Computed values

r²SCAN+rVV10 gives tetragonal CuAuIn₄ intermetallic (P4/mmm, #123) a density of states within about 0.2 eV of the Fermi level of 0.318 states/eV per atom. r²SCAN+rVV10+SOC gives tetragonal cadmium tin zinc telluride (CdSnZn₂Te₄) (I4̄, #82) an energy of formation of -0.3 eV/atom. DFT (r2SCAN) predicts that monoclinic Al₃GaPAs₃ (Cm, #8) ((010) biaxial strain, ε_∥ = -1.5%, ε_⊥ = 0) has a lowest optical phonon at the zone centre (negative if imaginary) of 72.21 cm⁻¹, a mean electronic relative permittivity of 8.515 and a long-wavelength refractive index (mean over directions) of 2.918. optPBE-vdW predicts that rhombohedral ThLiNTe (R3̄m, #166) has a volume of 22 Å³/atom. DFT (PBEsol) predicts that monoclinic AlIn₂PSb₂ (Cm, #8) (remark: doubtful: the gap is so narrow that the bands may be inverted) has a hole mass (harmonic mean over directions) of 0.063 m_e. DFT (r2SCAN) predicts that hexagonal titanium monosulfide (TiS) (P6₃/mmc, #194) (biaxial ε_∥ = -2.4%, (101̄0) plane) (remark: doubtful: the average over energy may be far from the value at the Fermi level itself, and can even change the other way) has a density of states within about 0.2 eV of the Fermi level of 0.605 states/eV per atom. DFT (r2SCAN) predicts that tetragonal germanium dioxide ([001] axis strained uniaxially by -2%) has a volume of 9 Å³/atom. In experiments on unstrained GeO2 (P42/mnm), the volume is 9.20 Å³/atom (diffraction). DFT (PBEsol) predicts that tetragonal strontium thioaluminate (SrAl₂S₄) (I422, #97) has a calculated band gap of 3.7 eV. hybrid DFT (HSE06) gives monoclinic Pd₃PtIn₄ intermetallic (Pm, #6) a volume of 18 Å³/atom. DFT (PBEsol) gives BaCdF4 (Cmc21) a static permittivity of 11. DFT (PBEsol) predicts that monoclinic lithium cadmium thorium telluride (Li₂CdThTe₄) (P2/m, #10) has a calculated band gap of 0.6 eV. hybrid DFT (HSE06) gives orthorhombic gallium selenide (GaSe) (Pnnm, #58) a calculated band gap of 1.9 eV. As measured, GaSe (P-6m2) has a band gap of 2.1 eV (10 K, indirect gap). DFT (PBEsol) gives rock-salt CdS (Fm-3m) (+1% uniaxial strain along [111]) a volume of 20 Å³/atom. As measured, unstrained CdS (F-43m) has a volume of 24.81 Å³/atom (diffraction). r²SCAN+SOC predicts that MgSi (Pnma) has a density of states within about 0.4 eV of the Fermi level of 0.259 states/eV per atom. hybrid DFT (HSE06) gives orthorhombic Mg₄BeSe₃Te₂ (Imm2, #44) a calculated band gap of 2.8 eV. hybrid DFT (HSE06) gives In4BP2As3 (R3m) a density of states within about 0.2 eV of the Fermi level of 0.030 states/eV per atom. DFT (r2SCAN) predicts that tetragonal Sr₄SbPBr₂ (I4̄m2, #119) (at a pressure of 1 GPa) has a static permittivity of 12. DFT (PBEsol) predicts that cubic magnesium yttrium oxide (MgY₃O) (Pm3̄m, #221) (remark: without LO-TO splitting) has a top optical phonon of 370 cm-1. DFT (r2SCAN) gives triclinic In₂CdZn₃P₂N₈ (P1, #1) a volume of 12 Å³/atom. HSE12s predicts that tetragonal W₂Al intermetallic (I4/mcm, #140) has a bulk modulus of 264 GPa. WC predicts that trigonal SrCaAg₂Ga₂ intermetallic (P3̄m1, #164) has an energy of formation of -0.4 eV/atom. hybrid DFT (HSE06) gives hexagonal LaPt₃Zn₂ intermetallic (P6/mmm, #191) an energy of formation of -1.0 eV/atom. PET-OMat-S (machine-learned potential) predicts that tetragonal Al₄GaAs₄Sb (I4̄m2, #119) has a lowest optical phonon at the zone centre (negative if imaginary) of 57.36 cm⁻¹, a mean lattice thermal conductivity at 300 K of 26.00 W/(m K), a lattice thermal conductivity across the c axis at 300 K of 30.55 W/(m K) and a mean lattice thermal conductivity at 300 K with a single isotope of each element of 26.30 W/(m K). TASK gives monoclinic Cd₃SbBr₃ (Pm, #6) a mean electron mass of 0.25 m_e. hybrid DFT (HSE06) gives trigonal ordered Ge₀.₂₅Si₀.₇₅ (P3m1, #156) (at a pressure of 2 GPa) a calculated band gap of 0.9 eV. DFT (r2SCAN) predicts that rhombohedral Hg₇STe₆ (R3̄m, #166) has an energy of formation of 0.0 eV/atom. hybrid DFT (HSE06) predicts that GaB (R3m) has a density of states within about 0.2 eV of the Fermi level of 0.186 states/eV per atom and a mean Fermi velocity of 13.78 10⁵ m/s. DFT (PBEsol) predicts that tetragonal dimanganese arsenide (Mn₂As) (P4/nmm, #129) has a net moment of 1.6 μB/atom. DFT (r2SCAN) predicts that NaMgP (P4/nmm) has a density of 2.049 g/cm³, a mean distance to the nearest neighbour of 2.690 Å, a lattice constant a of 4.293 Å, a lattice constant c of 6.883 Å and a mean distance from the Na site to its 13 nearest neighbours of 3.325 Å. DFT (r2SCAN) predicts that trigonal ScAcTeO₆ (P312, #149) (remark: without LO-TO splitting) has a top optical phonon of 699 cm-1. DFT (r2SCAN) predicts that hexagonal tungsten dinitride (WN₂) (P6₄22, #181) has a static permittivity of 22. DFT-LDA gives cubic chromium monocarbide (CrC) (Fm3̄m, #225) a net moment of 0.0 μB/atom.